Calculated properties

formula & space group & case & functional & remark & result & experiment \\
\hline
Sr(NO3)2 & Pa-3 & - & DFT (PBEsol) & - & lattice constant a 7.749 Å & a = 7.83 Å (G2_1 type, cubic) \\
germanium (Ge) & - & - & r²SCAN+D4 & - & εs 17.0 & static permittivity = 16 (n-type) \\
rock-salt CaO & Fm-3m & - & MS2 & - & computed Eg^dir 4.41 eV & smallest direct gap = 6.88 eV (NaCl structure, 2 K, at X) \\
barium pentatitanate (BaTi5O11) & P21/c & - & r²SCAN+rVV10 & - & formation energy per atom -3.43 eV per atom & - \\
monoclinic germanium phosphide & - & lattice parameters and atomic positions from r2SCAN+rVV10 & B3LYP & it relaxed far from the starting structure & computed Eg^dir 1.74 eV & band gap = 0.9 eV \\
monoclinic KYbW & - & - & rev-vdW-DF2 & - & lattice constant a 10.673 Å; lattice parameter b 10.343 Å; c-axis lattice parameter 7.516 Å; β 130.83 deg & - \\
tungsten hexachloride (WCl6) & R-3 & - & r²SCAN0 & - & computed Eg^dir 3.75 eV & - \\
CsAg5Te3 & P42/mnm & on the r2SCAN+rVV10 structure & r²SCAN with spin-orbit coupling & - & computed Eg^dir 0.10 eV & - \\